Task: estimate the MS-PBEl result for Be3PbS4 (P-43m).
Answer: volume per atom 19.2 Å^3/atom

Task: estimate the rVV10 result for C6H6N4O2 (P-1) (+3% biaxial strain in the (001) plane, other dimensions held) (remark: doubtful).
Answer: directionally averaged hole effective mass (harmonic mean) 4.776 m_0

Q: What does HSE06 hybrid DFT give for AlTa6W5 (Immm)?
A: The volume per atom is 16.8 Å^3/atom.

Task: estimate the DFT-LDA result for C2Hf2TiW3 (P3m1).
Answer: DOS near E_F (about ±0.2 eV) 0.941 states/eV per atom

Task: estimate the r2SCAN meta-GGA result for O4PbSr2 (P2_1/c) (on the lattice of Sr2GeO4).
Answer: calculated lowest direct bandgap 2.325 eV
In the lab, unstrained O4PbSr2 (orthorhombic Pbam) shows a band gap of 1.75 eV (powder, 300 K, UV-Vis diffuse reflectance).

Task: estimate the DFT (PBEsol) result for GeIrMnMo (F-43m) (-2% uniaxial strain along [001]) (remark: doubtful).
Answer: orbital moment of the most magnetic element 0.057 Bohr magnetons, strain-induced change in total energy 3.842 meV per atom and uniaxial normal stress (compression negative) -4.459 GPa

Q: What does DFT-LDA give for PbCd2Se2Te (P3m1)?
A: The E_f is -0.43 eV/atom.

Task: estimate the r2SCAN meta-GGA result for ordered In0.5Ga0.25Al0.25Se (I-4).
Answer: E_f -0.63 eV/atom

Q: What does HSE06 hybrid DFT give for MnO6SeSr (P312) (on the lattice of SrMnSO6)?
A: The calculated electronic band gap is 3.47 eV.

Q: What does PET-OMAD-S (machine-learned potential) give for Mg3STe2 (P3m1)?
A: The E_f is -0.98 eV/atom.

Q: What does DFT (PBEsol) give for Au2CuPd3Sn8 (Pm)?
A: The volume per atom is 21.4 Å^3/atom.

Q: What does DFT (PBEsol) give for MgScPt4Ga2 (Amm2)?
A: The volume per atom is 16.0 Å^3/atom.